Within DFT-PBEsol, the point defect V_Ge[0] (next to 3 Ge and 1 Si) in GeSi2 (C2/m, no. 12) (72-atom supercell) is found to have a calculated occupied-unoccupied gap of 0.000 eV.
Within rev-vdW-DF2, the point defect Cl_Se (next to 3 Sb) in GeSb2Se4 (R3m, no. 160) (1 out of 16) is found to have a calculated occupied-unoccupied gap of 0.000 eV.
Within DFT (LDA), the point defect Si_As (next to 3 Ga and 1 In) in GaIn3P2As2 (R3m, no. 160) (1 out of 8) is found to have a calculated occupied-unoccupied gap of 0.000 eV.
Within DFT (LDA), ordered Si0.5Ge0.25Sn0.25 (P-4m2, no. 115) is found to have a calculated occupied-unoccupied gap of 0.112 eV.
Within HSEsol, the point defect N_O (next to 1 Nb and 1 Ta) in NbTaO5 (P2_1/m, no. 11) (1 out of 20) is found to have a calculated occupied-unoccupied gap of 2.579 eV, a net magnetic moment of the simulation cell (spin only) of 1 Bohr magnetons and a maximum spin magnetic moment on a single atom of 0.606 Bohr magnetons.
The point defect Si_P (site 2 of 3) in Ga2In3P3As2 (R3m, no. 160) (doped with 16.7% silicon) was studied in DFT-r2SCAN, where its calculated occupied-unoccupied gap equals 0.000 eV.
Within DFT (LDA), the point defect N_Ge (next to 3 Ge and 1 Si) in Ge7Si5 (R3, no. 146) (doped with 14.3% nitrogen) is found to have a calculated occupied-unoccupied gap of 0.000 eV.
Ge substituting for Sb in InGaPSb (Pmm2) (25% Ge) was studied in PBEsol+D3, where its calculated occupied-unoccupied gap equals 0.000 eV.
Within rev-vdW-DF2, the point defect V_S[0] (site 4 of 4) in Mo2S2TeSe (P3m1, no. 156) (36-atom supercell) is found to have a calculated occupied-unoccupied gap of 0.000 eV.
Within DFT (LDA), the point defect Bi_Te in ordered HgS0.8Te0.2 (I-4m2, no. 119) (1 out of 5) (remark: doubtful: the moment doesn't fit the electron count, so bands are partly filled on this k-mesh) is found to have a calculated occupied-unoccupied gap of 0.000 eV.
Within DFT-HSE06, a neutral Nb-on-Ta antisite in TaNbP2 (Imm2) (under -2% of biaxial strain in the (001) plane ({001} on the underlying tetragonal axes), 36-atom cell) is found to have a calculated occupied-unoccupied gap of 0.188 eV.
The point defect Sb_S (site 4 of 4) in ReMo2TaS8 (Imm2, no. 44) (doped with 12.5% antimony) was studied in r2SCAN+rVV10, where its calculated occupied-unoccupied gap equals 0.000 eV.
Within DFT-PBEsol, the point defect V_As[0] (next to 6 Ag and 3 Ca) in AgCaAs (P31m, no. 157) (27-atom supercell) is found to have a calculated occupied-unoccupied gap of 0.000 eV.
In experiments on MgGeN2 (Pna21), the band gap is 4.28 eV (film, optical transmittance). MgGeN2 (P3m1, no. 156) was studied in DFT-PBEsol, where its calculated occupied-unoccupied gap equals 0.190 eV and its calculated widest gap in the density of states around EF equals 0.223 eV.
Within DFT-PBEsol, a neutral O vacancy in TiVAl2O6 (R-3) (40-atom cell) is found to have a calculated occupied-unoccupied gap of 0.000 eV.
The point defect Au_Cd in HgCdSTe (Pmm2, no. 25) (doped with 12.5% gold and biaxially strained by +2% in the (001) plane (tetragonal {001})) was studied in DFT-PBE (remark: doubtful: the moment doesn't fit the electron count, so bands are partly filled on this k-mesh), where its calculated occupied-unoccupied gap equals 0.000 eV.
The point defect P_As[0] (site 2 of 3) in GaAl5NP2As3 (Cm, no. 8) (36-atom supercell) was studied in DFT (LDA), where its calculated occupied-unoccupied gap equals 0.093 eV.
Within PBE+D3(BJ), the point defect Bi_Sn (site 3 of 4) in ordered SnS0.75Se1.25 (Cm, no. 8) (doped with 12.5% bismuth) is found to have a calculated occupied-unoccupied gap of 0.000 eV.
The point defect B_Si in Ge5Si (P3m1, no. 156) (1 out of 4) was studied in DFT-PBE, where its calculated occupied-unoccupied gap equals 0.000 eV.
The point defect V_Si[0] (next to 1 Si and 3 Sn) in ordered Si0.5Ge0.375Sn0.125 (P3m1, no. 156) (32-atom supercell) was studied in DFT-PBEsol, where its calculated occupied-unoccupied gap equals 0.000 eV.
A neutral As vacancy in marcasite-type RuAs2 (Pnnm) (24-atom cell) was studied in DFT-PBE, where its calculated occupied-unoccupied gap equals 0.000 eV.
Within HSEsol, the point defect Al_P[0] (site 1 of 3) in ordered AlP0.75As0.25 (R3m, no. 160) (32-atom supercell) (remark: doubtful: the moment doesn't fit the electron count, so bands are partly filled on this k-mesh) is found to have a calculated occupied-unoccupied gap of 0.000 eV, a net magnetic moment of the simulation cell (spin only) of 0.504 Bohr magnetons and a maximum spin magnetic moment on a single atom of 0.052 Bohr magnetons.
Within DFT-r2SCAN, the point defect Mo_S[0] (next to 3 Mo) in ordered W0.5Mo0.5S2 (P-6m2, no. 187) (24-atom supercell) is found to have a calculated occupied-unoccupied gap of 0.168 eV.
Within DFT-PBEsol, the point defect Sb_Ge (next to 4 Si) in ordered Sn0.125Si0.375Ge0.5 (Amm2, no. 38) (1 out of 16) is found to have a calculated occupied-unoccupied gap of 0.000 eV.
A neutral Sn vacancy (site 2 of 2) in Sn3GeO8 (Immm) (24-atom cell) was studied in DFT-PBEsol, where its calculated occupied-unoccupied gap equals 0.000 eV.
Within DFT-r2SCAN, the point defect Sb_Sn in Sn2TiS6 (P-3m1, no. 164) (1 out of 8) is found to have a calculated occupied-unoccupied gap of 0.000 eV.
The point defect V_Ga[0] (next to 1 Ga and 3 P) in ordered GaP0.75As0.25 (R-3m, no. 166) (32-atom supercell) was studied in PBEsol+D3(BJ) (remark: doubtful: the moment doesn't fit the electron count, so bands are partly filled on this k-mesh), where its calculated occupied-unoccupied gap equals 0.000 eV.
Within DFT-PBEsol, the point defect Pb_Na (7-fold site) in FeMnNa4Cl8 (P2/m, no. 10) (doped with 12.5% lead) is found to have a calculated occupied-unoccupied gap of 0.000 eV.
The point defect N_O in MoMnBa2O6 (Fm-3m, no. 225) (doped with 16.7% nitrogen) was studied in DFT (LDA), where its calculated occupied-unoccupied gap equals 0.000 eV.
Within PBEsol+U, a neutral Cr vacancy (4-fold site) in Cr2F5 (C2/c) (28-atom cell) is found to have a calculated occupied-unoccupied gap of 0.104 eV.
O substituting for N (4-fold site) in CdSiN2 (R3m) (1 in 14) was studied in SCAN, where its calculated occupied-unoccupied gap equals 0.000 eV.
The point defect H_i[0] in GaInCu2O4 (P-3m1, no. 164) (32-atom supercell) was studied in DFT-PBEsol, where its calculated occupied-unoccupied gap equals 0.000 eV.